Calculated properties

Compound  Symmetry  Method  Theoretical VBM–CBM gap [eV]  expt.
Ga2AlN3  Imm2  DFT (r2SCAN)  2.96  Ga2AlN3 (alloy, P63mc): band gap 4.09 eV (film, photoluminescence peak)